HfW2N3 in P-3m1, at 4 GPa by DFT-PBE => lattice constant a 3.068 Å, lattice constant c 7.803 Å, density 15.36 g/cm³, mean distance to the nearest neighbour 2.175 Å, shortest distance from W to its first shell of neighbours 2.152 Å, longest distance from W to its first shell of neighbours 2.249 Å
Cu1 Li2 Na1 Se4 Ti1 in P-42m by DFT-PBE => lattice constant a 6.291 Å, lattice constant c 5.744 Å, density 3.391 g/cm³, mean distance to the nearest neighbour 2.512 Å, shortest distance from Li to its first shell of neighbours 2.624 Å, longest distance from Li to its first shell of neighbours 2.624 Å
Cd1 Mg2 O4 Zn1 in Pm by DFT-PBEsol => lattice constant a 5.327 Å, lattice constant b 3.325 Å, lattice constant c 5.817 Å, density 4.681 g/cm³, mean distance to the nearest neighbour 1.991 Å, β of the conventional cell 90.41 °
Cd2 Mg2 S3 Se1 in Cmmm, (010)-plane biaxial strain: +2% by DFT-PBE => lattice constant a 7.854 Å, lattice constant b 10.76 Å, lattice constant c 3.925 Å, density 4.493 g/cm³, mean distance to the nearest neighbour 2.681 Å, shortest distance from Cd to its first shell of neighbours 2.655 Å
zinc silicate-II, +1.2% uniaxial deformation along [001] by DFT-PBEsol => lattice constant a 6.998 Å, lattice constant c 6.515 Å, density 4.639 g/cm³, mean distance to the nearest neighbour 1.738 Å, shortest distance from O to its first shell of neighbours 1.649 Å, longest distance from O to its first shell of neighbours 1.649 Å [expt.: unstrained Zn2SiO4 (I-42d): a = 7.007, c = 6.464 Å (diffraction structure refinement); unstrained Zn2SiO4 (willemite, R-3): density = 4 g/cm³]
Ir1 Si4 Ti3 in Pm, -3% uniaxial deformation along [001] by DFT-PBEsol => lattice constant a 4.927 Å, lattice constant b 3.813 Å, lattice constant c 5.954 Å, density 6.656 g/cm³, mean distance to the nearest neighbour 2.485 Å, shortest distance from Si to its first shell of neighbours 2.441 Å
Ge2 Hf1 Si2 Ti1 in C2, -1.6% uniaxial deformation along [001] by DFT-r2SCAN => lattice constant a 5.012 Å, lattice constant b 8.622 Å, lattice constant c 4.993 Å, density 7.522 g/cm³, mean distance to the nearest neighbour 2.603 Å, shortest distance from Ti to its first shell of neighbours 2.621 Å
Pb2ZrTiO6 in Pmm2, +1.5% uniaxial strain along [100] by DFT-PBEsol => lattice constant a 4.068 Å, lattice constant b 7.921 Å, lattice constant c 4.232 Å, density 7.910 g/cm³, mean distance to the nearest neighbour 2.035 Å, shortest distance from Zr to its first shell of neighbours 1.968 Å
Ge4 Se7 Sn4 Te1 in Pm, +3% uniaxial deformation along [100] by rVV10 => lattice constant a 9.297 Å, lattice constant b 4.105 Å, lattice constant c 11.74 Å, density 5.362 g/cm³, mean distance to the nearest neighbour 2.716 Å, shortest distance from Te to its first shell of neighbours 2.823 Å
wurtzite GaP in P63mc, +2.4% uniaxial strain along [11-20] by DFT-PBEsol => lattice constant a 3.833 Å, lattice constant c 6.294 Å, density 4.113 g/cm³, mean distance to the nearest neighbour 2.352 Å, shortest distance from P to its first shell of neighbours 2.352 Å, longest distance from P to its first shell of neighbours 2.370 Å [expt.: GaP (P63mc): a = 3.839, c = 6.34 Å (nanostructure, powder X-ray diffraction); unstrained GaP (F-43m): density = 4.13 g/cm³ (theoretical density)]
C2 Hf3 in P6<sub>3</sub>/mmc by DFT-r2SCAN => lattice constant a 3.267 Å, lattice constant c 16.31 Å, density 12.32 g/cm³, mean distance to the nearest neighbour 2.236 Å, shortest distance from Hf to its first shell of neighbours 2.210 Å, longest distance from Hf to its first shell of neighbours 2.341 Å
Al2 Cl2 Cu2 P1 Sb1 in C2 by DFT-PBE => lattice constant a 12.43 Å, lattice constant b 5.765 Å, lattice constant c 6.481 Å, density 3.236 g/cm³, mean distance to the nearest neighbour 2.293 Å, β of the conventional cell 116.6 °
As1 Ga1 In1 P1 in I2<sub>1</sub>2<sub>1</sub>2<sub>1</sub>, -1% uniaxial deformation along [010] by DFT-PBEsol => lattice constant a 5.768 Å, lattice constant b 5.694 Å, lattice constant c 11.63 Å, density 5.053 g/cm³, mean distance to the nearest neighbour 2.441 Å, shortest distance from Ga to its first shell of neighbours 2.382 Å
Co2 Ru2 Ta1 Ti1 in Imm2 by DFT-r2SCAN => lattice constant a 4.768 Å, lattice constant b 4.981 Å, lattice constant c 6.918 Å, density 11.09 g/cm³, mean distance to the nearest neighbour 2.537 Å, shortest distance from Ru to its first shell of neighbours 2.429 Å
GeSi4C5 in Cm, at 12 GPa by DFT-PBE => lattice constant a 10.21 Å, lattice constant b 3.080 Å, lattice constant c 7.544 Å, density 3.941 g/cm³, mean distance to the nearest neighbour 1.871 Å, shortest distance from Si to its first shell of neighbours 1.856 Å
Fe3Pt6Ni2Ag in C2/m, -1.2% biaxial strain in the (010) plane by DFT-PBE => lattice constant a 9.216 Å, lattice constant b 5.594 Å, lattice constant c 6.578 Å, density 15.32 g/cm³, mean distance to the nearest neighbour 2.636 Å, shortest distance from Ni to its first shell of neighbours 2.645 Å
Ni3 Pd1 in Cmmm by DFT-PBE => lattice constant a 5.150 Å, lattice constant b 7.203 Å, lattice constant c 2.620 Å, density 9.653 g/cm³, mean distance to the nearest neighbour 2.572 Å, shortest distance from Ni to its first shell of neighbours 2.572 Å
PtNiTe2 in P-3m1, -0.75% uniaxial strain along [1-100] by DFT-PBE => lattice constant a 4.144 Å, lattice constant c 5.429 Å, density 10.40 g/cm³, mean distance to the nearest neighbour 2.699 Å, shortest distance from Te to its first shell of neighbours 2.693 Å, longest distance from Te to its first shell of neighbours 2.805 Å
Cd1 O3 Zn2 in P3m1 by DFT-PBE => lattice constant a 3.357 Å, lattice constant c 8.414 Å, density 5.886 g/cm³, mean distance to the nearest neighbour 2.020 Å
O25 P6 Si5 in R-3, (0001)-plane biaxial strain: +3.6% by DFT-PBE => lattice constant a 8.268 Å, lattice constant c 23.76 Å, density 2.571 g/cm³, mean distance to the nearest neighbour 1.569 Å, shortest distance from Si to its first shell of neighbours 1.605 Å, longest distance from Si to its first shell of neighbours 1.808 Å
niobium dioxide in I4<sub>1</sub>/amd by DFT-PBEsol => lattice constant a 4.001 Å, lattice constant c 8.713 Å, density 5.948 g/cm³, mean distance to the nearest neighbour 2.001 Å [expt.: NbO2 (I41/a): density = 5.9 g/cm³ (single crystal, 293 K)]
Mn1 Sb2 Se4 in C2/m, FM by rVV10 => lattice constant a 13.34 Å, lattice constant b 4.050 Å, lattice constant c 15.40 Å, density 5.430 g/cm³, mean distance to the nearest neighbour 2.687 Å, β of the conventional cell 115.5 ° [expt.: Mn1 Sb2 Se4 (C2/m): a = 13.076, b = 3.965, c = 15.236 Å (single crystal, single-crystal X-ray diffraction, on the paper's own axes)]
C1 Ge1 Si4 in Imm2, -1% uniaxial deformation along [001] by DFT (LDA) => lattice constant a 3.575 Å, lattice constant b 3.641 Å, lattice constant c 15.32 Å, density 3.281 g/cm³, mean distance to the nearest neighbour 2.164 Å, shortest distance from Ge to its first shell of neighbours 2.113 Å
Mn2AsCl in P-6m2 by DFT-PBE => lattice constant a 3.735 Å, lattice constant c 6.407 Å, density 4.725 g/cm³, mean distance to the nearest neighbour 2.619 Å